Computed values

According to rev-vdW-DF2, a sheet of alpha-stannous selenide (Pnma, orthorhombic) (N = 4 layers) has an electron affinity of 3.87 eV. When SnSe (orthorhombic (GeS-type, Pnma)) is measured, the electron affinity is 4.03 eV ((100) face, photoemission plus optical absorption).
At the HSE06@PBE level, a Ga_{Al} center in aluminium arsenide (AlAs) (Cmc2₁, orthorhombic) ((10-10)-oriented, in-plane biaxial strain of -1%, 1 of 16 sites doped) shows a calculated maximum bandgap in the neighbourhood of the Fermi energy of 2.163 eV and a calculated energy gap between occupied and unoccupied states of 2.163 eV. As measured, undoped AlAs (cubic, F-43m) has a band gap of 2.16 eV (indirect).
At the MACE-MPA-0 (machine-learned potential) level, LaNbO₈ScTa (C2, monoclinic) shows an incompressibility of 138 GPa.
According to PBE0@PBE, c-sodium tetrathiophosphate has a calculated direct gap Eg,dir of 4.101 eV. In the lab, Na3PS4 (P-421c) shows a band gap of 4.05 eV (powder, UV-vis diffuse reflectance).
According to PBEsol, ordered Hf₀.₅Ti₀.₅O₂ (010) (Pc, monoclinic) (slab thickness = 9.9 Å) has an electron affinity of 4.25 eV.
According to LDA, a Sb_{Si} center (3-fold site) in CGeSi₂ (R3m, rhombohedral) (25% Sb substitution) has a density of states within about 0.4 eV of the Fermi energy of 0.250 states/eV per atom.
According to PBEsol, Ge₂O₈SnZr (P-1, triclinic) has a Hill shear modulus of 122.8 GPa, a polycrystalline Young's modulus (Hill) of 313.8 GPa, a maximum zone-centre phonon frequency ω_max of the modelled cell of 727.8 cm-1, a Poisson's ratio from the Hill-averaged bulk and shear moduli of 0.277, a polycrystalline longitudinal sound velocity of 7.735 km/s and a transverse sound velocity vt of the polycrystalline aggregate of 4.293 km/s.
At the HSEsol level, LaTaN2O (Fmmm) shows a calculated band gap of 1.57 eV. Experiment gives LaTaN2O (perovskite) an optical gap of 2.0 eV (powder, from absorption onset wavelength, diffuse reflectance).